Computed values

| crystal | symmetry | case | method | result | measured |
|---|---|---|---|---|---|
| PbBeSiO4 | Cc | - | DFT-r2SCAN | formation energy -2.55 eV per atom | - |
| Sc3AlO | Pm-3m | - | DFT-r2SCAN | phonon-limited resistivity at 300 K along the best direction in r2SCAN 31.52 μΩ cm | - |
| Sr2AgPI2 | P6_3/mmc | start: r²SCAN | GW (G0W0 from r2SCAN) | calculated band gap 1.80 eV | - |
| Sr6Si2NH | P4/m | - | DFT-r2SCAN | density-of-states mass of the electrons 0.84 mₑ; electron mass in the lightest direction 0.33 mₑ; electron mass in the heaviest direction 0.79 mₑ; electrons' distance to the next band at their edge 0.05 eV; density-of-states mass of the holes 0.79 mₑ; hole mass in the lightest direction 0.19 mₑ | - |
| tricobalt boride | Pnma | compare: mixture | DFT-PBEsol | volume in PBEsol 9.02 Å³ per atom; formation energy in PBEsol -0.222 eV per atom; largest moment on an atom in PBEsol 1.19 μB | volume = 9.54 Å³/atom (diffraction) |
| CsTl2TaSe4 | I-42m | - | DFT-HSE06 | calculated band gap 3.05 eV | - |
| Pa2SnO6 | P-31m | - | r2SCAN+rVV10, averaged at 300 K | mean hole mass 1.29 mₑ | - |
| yttrium scandate | R3c | - | r2SCAN, of the electrons alone, at long wavelengths | refractive index 2.043; birefringence 0.062 | - |